First-principles data

[HSE06] Na2Ti6O13 (C2/m): average volume per atom = 12.1 Å3/atom [observed: volume 12.20 Å³/atom (diffraction)]
[r²SCAN] SrTh3Al8 (Pmmn, #59): average volume per atom = 24.2 Å3/atom
[r²SCAN+rVV10] Ba2AgAsSe (P6_3/mmc, #194): average volume per atom = 30.7 Å3/atom
[r²SCAN+rVV10] CsCuTiSeS2 (Cmcm, #63): average volume per atom = 23.2 Å3/atom
[r²SCAN] FePt8 (I4/mmm): average volume per atom = 15.0 Å3/atom
[r²SCAN] Ti20Ga7Sn8 (C2/m, #12): average volume per atom = 17.7 Å3/atom
[HSE06] Mg2Sc2Sn2O9 (P-3, #147): average volume per atom = 11.5 Å3/atom
[r²SCAN] Nb4C5 (P4/mmm, #123): average volume per atom = 11.1 Å3/atom
[r²SCAN] Hf5Si3 (Pnma, #62): average volume per atom = 18.7 Å3/atom
[r²SCAN+U] Ca3VO4 (I4/mmm, #139): average volume per atom = 12.8 Å3/atom
[r²SCAN] Nb9Ni11Sn11 (C2): average volume per atom = 18.5 Å3/atom
[r²SCAN+rVV10] TbLu3Br6 (P2/m, #10): average volume per atom = 33.1 Å3/atom